How well do first-principles methods describe Ba3In2(HPO3)6 (R-3)?

### Volume
| source | value | notes |
|---|---|---|
| r²SCAN | 14.2 Å³/atom | calculated |
| lab | 13.95 Å³/atom | 293 K, diffraction |